DFT results

Task: estimate the PET-OMat-S (machine-learned potential) result for cubic RhFe<sub>2</sub>Ti (F-43m, no. 216).
Answer: K<sub>0</sub> 174 GPa

Q: What does DFT-PBEsol give for Rh substituting for Ca in Ca2Al2O5 (Ima2) (1 in 8)?
A: The theoretical largest eigenvalue gap in the neighborhood of the Fermi level is 1.070 eV and the theoretical energy separation between the highest filled and lowest empty states is 1.070 eV.

Task: estimate the HSE12s result for tetragonal Al<sub>2</sub>Co<sub>3</sub>Ni (P4/mmm, no. 123) (remark: doubtful: the cell isn't fully relaxed).
Answer: theoretical energy gap 0.00 eV

Q: What does v2-sregTM give for a (10-11)-oriented film of ZrB<sub>2</sub> (with a thickness of about 13 Å)?
A: The density of states within about 0.2 eV of the Fermi energy is 0.213 states/eV per atom.

Q: What does DFT-r2SCAN give for tetragonal Sn<sub>2</sub>Zr<sub>3</sub>Sc (P-4m2, no. 115)?
A: The cell length a is 4.184 Å and the unit cell dimension c is 7.912 Å.

Q: What does DFT (LDA) give for the (110) facet of tetragonal PtFeTi<sub>2</sub>Sb<sub>2</sub> (I-42d, no. 122) (4.3 Å thick film)?
A: The VBM depth below vacuum is 4.23 eV.

Task: estimate the MACE-MPA-0 (machine-learned potential) result for Se on the S site (SeS) in tetragonal InSc<sub>2</sub>S<sub>4</sub> (I4<sub>1</sub>/amd, no. 141) (1/16 substitution).
Answer: ΔE<sub>sub</sub> 0.31 eV

Q: What does MACE-MPA-0 (machine-learned potential) give for the (001) facet of tetragonal ZrY<sub>2</sub>Sb<sub>3</sub> (I4/mmm, no. 139) (9.0 Å thick film)?
A: The γ<sub>surf</sub> is 0.50 J/m^2.

Task: estimate the PBEsol+DMFT result for CoNi4Cu (P4/mmm).
Answer: theoretical energy gap 0.00 eV

Q: What does DFT-PBEsol give for tetragonal Ga<sub>4</sub>Pt<sub>3</sub>RuY<sub>2</sub> (P-4m2, no. 115)?
A: The density of states within about 0.4 eV of the Fermi energy is 0.521 states/eV per atom.

Task: estimate the DFT-PBEsol result for the (10-10) facet of rhombohedral InMg<sub>5</sub> (R32, no. 155) (7.9 Å thick film).
Answer: E<sub>vac</sub> − E<sub>F</sub> 3.60 eV

Q: What does HSE12s+SOC give for the (11-20) facet of hexagonal Zr<sub>2</sub>Hf (P6/mmm, no. 191) (9.9 Å thick film)?
A: The density of states within about 0.2 eV of the Fermi energy is 1.159 states/eV per atom.

Q: What does BEEF-vdW give for Cu on the Mn site (CuMn) in tetragonal FeMnTa<sub>2</sub> (P4/mmm, no. 123) (1/8 substitution)?
A: The density of states within about 0.4 eV of the Fermi energy is 0.669 states/eV per atom, the DOS spin polarization near E<sub>F</sub> is 41.23 %, the M<sub>tot</sub> per cell is 6.35 μB and the highest spin moment of any atom is 1.132 μB.

Q: What does DFT-r2SCAN give for Hg on the Al site (HgAl) (site 2 of 3) in orthorhombic Al<sub>3</sub>Cu<sub>3</sub>Ti<sub>2</sub> (Pmmm, no. 47) (1/12 substitution)?
A: The ΔE<sub>sub</sub> is 1.32 eV.

Q: What does DFT-r2SCAN give for a (100)-oriented film of Ga<sub>3</sub>Pd (about 8 Å thick, with aluminum in place of the outermost gallium) (remark: doubtful)?
A: The density of states within about 0.2 eV of the Fermi energy is 0.348 states/eV per atom.

Task: estimate the r2SCAN+rVV10 result for Ni on the Pd site (NiPd) (10-fold site) in hexagonal Pd<sub>12</sub>Ca (P6/mmm, no. 191) (1/36 substitution) (remark: doubtful: it includes the strain energy of another functional's geometry).
Answer: ΔE<sub>sub</sub> -0.08 eV

Q: What does HISS give for the (010) facet of monoclinic Sn<sub>2</sub>BaCs<sub>2</sub>S<sub>4</sub> (C2/m, no. 12) (8.3 Å thick film)?
A: The theoretical energy gap is 2.28 eV.

Task: estimate the BEEF-vdW result for the (100) surface of U2Rh2In (P4/mbm) (11.3 Å film).
Answer: net spin moment 0.83 μ_B/atom

Task: estimate the SOGGA result for the (110) facet of monoclinic NiY<sub>2</sub>F<sub>8</sub> (C2/m, no. 12) (5.5 Å thick film).
Answer: net spin moment 0.18 μ_B/atom

Task: estimate the PBEsol+DMFT result for the (001) facet of monoclinic Bi<sub>2</sub>Ni<sub>3</sub>Te<sub>2</sub> (C2/m, no. 12) (11.5 Å thick film).
Answer: theoretical energy gap 0.00 eV

Task: estimate the DFT-HSE06 result for C on the N site (CN) (site 3 of 6) in orthorhombic ordered Sc<sub>0.5</sub>In<sub>0.375</sub>Al<sub>0.125</sub>N (Pmm2, no. 25) (1/16 substitution) (remark: doubtful).
Answer: M<sub>tot</sub> per cell 0.000 μB and highest spin moment of any atom 0.000 μB

Task: estimate the DFT-r2SCAN result for Fe on the Pt site (FePt) (next to 8 Al and 2 Cu) in tetragonal Al<sub>8</sub>CuPt<sub>2</sub>Ru (P422, no. 89) (1/8 substitution).
Answer: cell length a 5.999 Å, unit cell dimension c 5.446 Å, doped-site bond distance d<sub>avg</sub>, averaged over the 10 nearest neighbours 2.530 Å and volumetric strain based on volume per atom 3.680 %

Task: estimate the DFT-HSE06 result for FeB (Cmcm).
Answer: density of states within about 0.4 eV of the Fermi energy 0.238 states/eV per atom, DOS spin polarization near E<sub>F</sub> -22.71 % and highest spin moment of any atom 3.002 μB
Experiment gives FeB (Pnma) an ordered moment of 1.1 μB (for Fe, 4 K, magnetisation).

Task: estimate the DFT-r2SCAN result for Au substituting for Pt in VPt3 (P63/mmc) (1 in 18).
Answer: density of states within about 0.4 eV of the Fermi energy 0.865 states/eV per atom, DOS spin polarization near E<sub>F</sub> 45.55 %, M<sub>tot</sub> per cell 7.312 μB and highest spin moment of any atom 1.326 μB